| Compound | Symmetry | Case | observed | Theory | Remark | Result |
|---|---|---|---|---|---|---|
| ordered In0.5Ga0.5N | #160 | point defect Ge_Ga, 1 in 7 | - | PBE | - | lattice constant a 3.401 Å; cell parameter along the c axis 16.77 Å; average distance from the dopant site to its 4 nearest neighbors 1.955 Å; relative change in volume per atom 0.756 % |
| TaC | - | (001) film, about 11 Å thick, with V for the outermost Ta | - | r2SCAN | - | average DOS within approximately ±0.2 eV of the Fermi level 0.435 states/eV per atom |
| AgCu3O2 | #166 | - | - | PBE | doubtful | low-frequency dielectric constant 10.6 |
| MgGeO3 | C2/m | (001) surface, 11.8 Å film | bulk MgGeO3 (Pbca): optical gap 5.68 eV (polycrystal, 295 K, diffuse reflectance) | LDA | - | computed min. direct gap 2.465 eV |
| In | - | slab model of the (0001) surface, about 14 Å thick, with Ag for the outermost In | - | LDA | - | E_vac − E_F 4.59 eV |
| β-NaFeO2-type ZnGeN2 | - | (1 0 0) slab, 10.9 Å film | - | MACE-MPA-0 (machine-learned potential) | - | surface energy per unit area 1.51 J m⁻² |
| orthorhombic TiNiSi | Pnma | (001) surface, 3.5 Å film | - | LDA | - | average DOS within approximately ±0.2 eV of the Fermi level 1.171 states/eV per atom |
| ordered Sn0.75Ge0.25O2 | #3 | - | - | rigid-ion Morse (force field) | - | SnO2–GeO2 mixing energy (Pbcn endmembers as reference) 16.18 meV atom⁻¹ |
| TiS2 | #122 | (1 1 0) slab, 7.6 Å film | - | PBEsol | - | surface energy per unit area -0.17 J m⁻² |
| ordered Sn0.25Si0.75 | #51 | (1 0 0) slab, 5.9 Å film, hydrogen-capped | - | r2SCAN | doubtful: it includes the strain energy of another functional's geometry | surface formation energy with respect to the bulk and H2 molecules 0.123 J m⁻² |
| NbTaTiC3 | #107 | point defect Zr_Ta, 1 in 5 | - | LDA | - | average DOS within approximately ±0.4 eV of the Fermi level 0.316 states/eV per atom |
| LaSO | #64 | (1 1 0) slab, 13.4 Å film | - | PBE | doubtful: it includes the strain energy of another functional's geometry | surface energy per unit area 0.90 J m⁻² |
| graphite (C) | P63/mmc | sheet, 5 layers | - | r²SCAN+rVV10 | doubtful | cleavage energy 0.50 J m⁻² |
| GaScO3 | #161 | - | - | rSCAN | - | computed band gap E_g 4.59 eV |
| Al4ZnPd | #166 | - | - | PBEsol | - | mean atomic volume 17.1 Å^3/atom |
| Co3Ir | #65 | point defect Zn_Co (next to 8 Co and 4 Ir), 4.17% Zn | - | PBEsol | - | average DOS within approximately ±0.4 eV of the Fermi level 1.303 states/eV per atom; spin polarization near the Fermi level -31.14 %; net spin magnetic moment per cell 37.23 μ_B; largest on-site spin moment 1.786 μ_B |
| SnZnBeGeP4 | #82 | (1 0 0) slab, 13.5 Å film | - | r2SCAN | - | E_vac − E_CBM 4.92 eV |
| Sn8CuAu | #21 | (0 1 0) slab, 12.2 Å film | - | r2SCAN | doubtful: it includes the strain energy of another functional's geometry | surface energy per unit area 0.36 J m⁻² |
| V2Bi2O7Cl | #1 | middle pair | - | r²SCAN+rVV10 | - | net spin magnetic moment per cell 2 μ_B; largest on-site spin moment 0.699 μ_B |
| ordered W0.6Mo0.4 | #69 | (0 1 0) slab, 4.4 Å film | - | PBEsol | - | average DOS within approximately ±0.2 eV of the Fermi level 1.058 states/eV per atom |
| Cr2CuSe4 | #141 | point defect Al_Cu, 1 in 4 | - | PBEsol | - | substitutional energy -1.01 eV |
| BeTe | #216 | (1 1 0) slab, 7.9 Å film | - | LDA | doubtful: it includes the strain energy of another functional's geometry | surface energy per unit area 0.72 J m⁻² |
| Ge2SSe | P21/m | - | - | LAK | - | orientationally averaged effective hole mass (harmonic average) 0.563 mₑ |
| ordered Hf0.5Zr0.5Sn2S4Se2 | #1 | point defect V_Se× (site 2 of 4), 36-atom cell | - | PBE | doubtful: the moment doesn't fit the electron count, so bands are partly filled on this k-mesh | net spin magnetic moment per cell 1.656 μ_B; largest on-site spin moment 0.586 μ_B |
| Li6AgZn | R-3m | (10-10) surface, 5.2 Å film | - | PBE | doubtful | average DOS within approximately ±0.2 eV of the Fermi level 0.438 states/eV per atom |
| B2 CoAl | Pm-3m | Mo substituting for Al, 1 in 16 | - | PBEsol | - | lattice constant a 2.836 Å; average distance from the dopant site to its 8 nearest neighbors 2.443 Å; relative change in volume per atom 1.407 % |
| ordered Mg0.25Zn0.75SiO3 | #5 | - | - | PBE | doubtful | orientationally averaged effective hole mass (harmonic average) 2.975 mₑ |
| Al5Cd2 | #139 | - | - | PET-OMat-S (machine-learned potential) | - | mean atomic volume 18.6 Å^3/atom |
| ordered AlAs0.75P0.25 | #215 | - | - | AM05 | - | orientationally averaged effective hole mass (harmonic average) 0.253 mₑ |
| δ-SnAu | #194 | point defect V_Sn×, 32-atom cell | - | r²SCAN+rVV10 | - | average DOS within approximately ±0.4 eV of the Fermi level 0.364 states/eV per atom |
| orthorhombic SnSe | #62 | free-standing 2D crystal, 1 layer | SnSe (orthorhombic (GeS-type, Pnma)): electron affinity 4.03 eV ((100) face, photoemission plus optical absorption) | PBEsol | - | E_vac − E_CBM 3.52 eV |
| ordered Sn0.5Si0.5O2 | #82 | (1 0 0) slab, 10.5 Å film | - | HSE06@PBE | - | computed band gap E_g 4.33 eV |